Simulation summary

According to DFT-LDA, cubic calcium metasilicate perovskite in Pm-3m ((110)-plane biaxial strain: +4.5%) has a V/N of 9.6 Å3/atom. In the lab, unstrained CaSiO3 (P-1) shows a volume of 13.23 Å³/atom (diffraction).